Compound  Symmetry  System  measured  Theory  Remark  Result
NaTbO$_2$  #166  -  -  TASK  -  maximum site-projected spin moment 5.841 μB
FrKMnF$_5$  #47  +5.4% shear deformation between [001] and [100]  -  PBEsol  -  maximum site-projected spin moment 3.278 μB; strain energy 2.467 meV per atom; stress in shear 0.751 GPa
Na$_2$MnSnTe$_4$  #81  -  -  LDA  -  maximum site-projected spin moment 3.753 μB
Mn$_3$STe$_2$  #156  -  -  HSE06  -  maximum site-projected spin moment 4.558 μB
MgVF$_5$  #15  -  -  Hartree-Fock  -  maximum site-projected spin moment 1.901 μB
BaReF$_6$  #148  -  -  LDA  -  maximum site-projected spin moment 2.437 μB
lanthanum orthoferrite  #167  up-up-down-down spin configuration  LaFeO3 (Pnma): ordered moment = 4.65 μB (for Fe, 43 K, neutron powder diffraction)  HSE12s  -  maximum site-projected spin moment 4.255 μB
iron(II) pyrophosphate  #12  ε_[010] = +0.5%, uniaxial  -  TASK  -  maximum site-projected spin moment 3.761 μB
MnTiF6  P-1  -3% biaxial strain in the (010) plane, other dimensions held  -  BLYP  -  maximum site-projected spin moment 4.496 μB
Ba$_2$SrRuS$_6$  #87  -  -  HSE06  -  maximum site-projected spin moment 0.009 μB
Ba$_3$FeSn$_2$O$_9$  #164  at 5 GPa  -  HSE06  -  maximum site-projected spin moment 3.780 μB
MnHgSSe  P3m1  -  -  HSEsol  not the ground state  maximum site-projected spin moment 4.473 μB
Cr$_3$NbHf$_2$N$_6$  #156  at 7.5 GPa  -  HSEsol  -  maximum site-projected spin moment 2.652 μB
Sr$_2$LuFeO$_6$  #225  +1% equibiaxial strain in (001)  -  HSE06  not the ground state  maximum site-projected spin moment 2.859 μB
Ti$_2$ZrMoSe$_8$  #12  +3% equibiaxial strain in (100)  -  HISS  -  maximum site-projected spin moment 1.988 μB
EuTcGe  #62  -  -  PBE+U  -  maximum site-projected spin moment 6.710 μB
Fe6CdSi  R-3m  -  -  LDA  -  maximum site-projected spin moment 2.445 μB
Ag2CuF4  Cmce  -  -  RS-DDH  -  maximum site-projected spin moment 0.784 μB
HfVBr$_6$  #162  ++− spin pattern  -  r2SCANh  -  maximum site-projected spin moment 2.567 μB; energy relative to the ferromagnetically initialized solution -17.71 meV per V atom
UNCl  P4/nmm  +3% uniaxial strain along [001]  -  PBEsol  -  maximum site-projected spin moment 1.543 μB; strain energy 1.178 meV per atom; uniaxial normal stress (compression negative) 0.765 GPa
Cr$_2$Se$_2$ClI  #25  +1% equibiaxial strain in (001)  -  r2SCAN+rVV10  -  maximum site-projected spin moment 3.164 μB; strain energy 1.829 meV per atom; mean biaxial stress (tension positive) 1.218 GPa
Ba2LuRuO6  Fm-3m  started as Fm-3m  ordered moment = 2.43 μB (for Ru, with the magnetic form factor of Zr⁺, at 5 K, by neutron diffraction, on a powder)  HSE06  -  maximum site-projected spin moment 2.141 μB
Rb4CdCo3F12  P1  -  -  PBE+U  -  maximum site-projected spin moment 2.790 μB
Na$_3$PuO$_4$  #69  ε$_{biax}$ = +3.6% in the (001) plane, all other strains zero  -  PBEsol  -  maximum site-projected spin moment 2.634 μB; strain energy 15.03 meV per atom; mean biaxial stress (tension positive) 4.744 GPa